DFT results

C (Fd-3m) (+2% biaxial strain in the (001) plane) was studied in DFT-PBEsol, where its volumetric mass density equals 3.426 g/cm^3, its mean nearest-neighbor separation equals 1.558 Å, its minimum first-shell coordination distance d_min of C equals 1.558 Å, its maximum first-shell bond length around carbon equals 1.558 Å and its relative change in the (001) interplanar spacing equals -0.522 %. Experimentally, unstrained C (cubic, Fd-3m) has a density of 3.51 g/cm³.

Within WC, TiNiSi (F-43m) is found to have a direction-averaged hole mass m_h (harmonic mean) of 1.148 m₀.

N2SiZn (P3m1) (-2% (0001) biaxial strain) was studied in DFT-PBEsol, where its volume equals 10.1 Å³/atom.

ordered Al0.5In0.5 (P4/mmm) was studied in DFT-PBE (remark: doubtful: it includes the strain energy of another functional's geometry), where its alloy formation energy referenced to the Fm-3m phases of aluminum and indium equals 176.8 meV per atom.

Within DFT-PBE, ordered Cs0.75K0.25Cl (Pm-3m) is found to have a Voigt–Reuss–Hill shear modulus of 6.63 GPa, a Young's modulus (Voigt–Reuss–Hill average) of 17.06 GPa, a maximum zone-centre vibrational frequency of the computational cell of 116.9 1/cm, a mixing enthalpy with respect to Fm-3m KCl and Fm-3m CsCl of 25.04 meV per atom, a Poisson's ratio (Voigt–Reuss–Hill average) of 0.287 and a longitudinal sound velocity v_l (polycrystalline) of 2.772 km/s.

alpha-quartz O2Si (-1% (0001) biaxial strain) was studied in PBE+D3(BJ), where its theoretical minimum vertical band gap equals 6.178 eV. Measurements on unstrained O2Si (P42/mnm) find an optical gap of 8.75 eV (single crystal, 290 K, optical absorption threshold).

Within PW91, Ti2CS (P63/mmc) (-1% biaxial strain in the (0001) plane) is found to have a theoretical E_g of 0.00 eV. Experiment gives unstrained Ti2CS (MAX phase, P63/mmc) a band gap of 0 eV (a metal, no gap).

Within DFT-r2SCAN, AgAlPtRu (F-43m) is found to have a θ_D from elastic constants of 300.1 K.

CaP2Zn2 (P-3m1) was studied in DFT-PBEsol, where its theoretical minimum vertical band gap equals 1.017 eV.

Within PW91, InGaSb2N4 (I-4) (on the lattice of InGaAl2N4) is found to have a DOS near E_F (about ±0.2 eV) of 0.402 states/eV per atom.

CuIrMo2 (P4mm) was studied in DFT-r2SCAN, where its DOS near E_F (about ±0.2 eV) equals 1.170 states/eV per atom and its avg. Fermi velocity v_F equals 2.340 10⁵ m/s.

Within revPBE, CuInPd2 (P-6m2) is found to have a DOS near E_F (about ±0.2 eV) of 0.406 states/eV per atom and an avg. Fermi velocity v_F of 6.399 10⁵ m/s.

Ag3Mg4NiSb4 (P-43m) was studied in PET-OMAD-S (machine-learned potential), where its volume equals 21.4 Å³/atom.

Ru2Ti3 (I4/mmm) was studied in DFT-PBEsol, where its volume equals 14.5 Å³/atom.

Within DFT (LDA), FLi (Fm-3m) is found to have a volume of 7.7 Å³/atom. Experiment gives it a volume of 8.17 Å³/atom (diffraction).

N2NbV (P-6m2) was studied in DFT (LDA), where its enthalpy of formation equals -1.48 eV atom⁻¹.

Hf3NbB8 (P6/mmm) was studied in DFT-PBEsol, where its DOS near E_F (about ±0.4 eV) equals 0.172 states/eV per atom, its Voigt–Reuss–Hill shear modulus equals 243.0 GPa, its Young's modulus (Voigt–Reuss–Hill average) equals 562.6 GPa, its single-crystal elastic constant C11 equals 618.4 GPa, its single-crystal elastic constant C12 equals 81.13 GPa and its single-crystal elastic constant C13 equals 155.8 GPa.

half-Heusler NiSnZr (F-43m) was studied in GW (G0W0 from PBE), where its theoretical minimum vertical band gap equals 1.631 eV. As measured, NiSnZr (F-43m) has a smallest direct gap of 1.0 eV (half-Heusler, single crystal, optical reflectivity with Kramers-Kronig analysis).

CuS2Sc (P3m1) was studied in DFT-PBEsol, where its enthalpy of formation equals -1.36 eV atom⁻¹.

MoN2Zr (P-6m2) was studied in DFT (LDA), where its DOS near E_F (about ±0.2 eV) equals 0.538 states/eV per atom and its avg. Fermi velocity v_F equals 2.636 10⁵ m/s.

Cl3HNa4 (Pm-3m) was studied in PET-OMAD-S (machine-learned potential), where its Voigt–Reuss–Hill shear modulus equals 15.81 GPa, its Young's modulus (Voigt–Reuss–Hill average) equals 39.34 GPa, its maximum zone-centre vibrational frequency of the computational cell equals 412.6 1/cm, its Poisson's ratio (Voigt–Reuss–Hill average) equals 0.244, its longitudinal sound velocity v_l (polycrystalline) equals 4.856 km/s and its transverse acoustic velocity v_T in polycrystalline form equals 2.826 km/s.

Within DFT-PBEsol, B3 AlP (+2% (001) biaxial strain) is found to have a bulk modulus of 80 GPa. Experiment gives unstrained AlP (F-43m) a bulk modulus of 95 GPa.

Si4VW (P4/mmm) was studied in PET-OMAD-S (machine-learned potential), where its bulk modulus equals 194 GPa.

Within LDA+SOC, Ni3Ge (Pm-3m) (on the lattice of Ni3Sn) (remark: doubtful: the average over energy may be far from the value at the Fermi level itself, and can even change the other way) is found to have a DOS near E_F (about ±0.2 eV) of 0.707 states/eV per atom.